Calculated properties

DFT-r2SCAN predicts that a nanosheet of tantalum titanium selenide Ta$_3$TiSe$_8$ has an electronic DOS in a window of about ±0.2 eV centered on the Fermi energy of 0.396 states/eV per atom.
DFT-PBE predicts that Sr5Sb3O12 (P-1) has an atomic volume of 14.8 Å³/atom.
DFT-PBEsol predicts that Ti4MoAl3 (Cm) (-3% biaxial strain in the (100) plane, other dimensions held) has an electronic DOS in a window of about ±0.2 eV centered on the Fermi energy of 0.752 states/eV per atom, a strain energy E$_s$ of 30.94 meV atom⁻¹ and a direction-averaged in-plane stress σ$_{ip}$ (positive for tension) of -10.64 GPa.
DFT-PBE gives As2 Ga3 P1 (Cm) (-2.4% uniaxial strain parallel to [001]) a lattice parameter along the a axis of 14.96 Å, a b lattice parameter of 4.013 Å, a c-axis lattice parameter of 9.316 Å, a crystal density of 4.805 g/cm³, an avg. NN distance r$_{NN}$ of 2.418 Å and a minimum distance from Ga to its nearest neighbors of 2.368 Å.
DFT-PBE gives the cobalt copper indium antimonide CoCuInSb (Pmn2$_1$) a calculated electronic band gap of 0.00 eV.
When unstrained PdCu3 (Pm-3m) is measured, the volume is 12.56 Å³/atom (diffraction). DFT-PBEsol gives L12 PdCu3 (Pm-3m) (-4.5% biaxial strain in the (001) plane) an atomic volume of 11.8 Å³/atom.
rigid-ion Morse (force field) gives Ge1 O8 Si1 Sn2 (Immm) an atomic volume of 10.4 Å³/atom.
PET-OMAD-S (machine-learned potential) predicts that the mercury thallium aluminum telluride HgTlAlTe$_4$ (I-4) has an incompressibility of 27 GPa.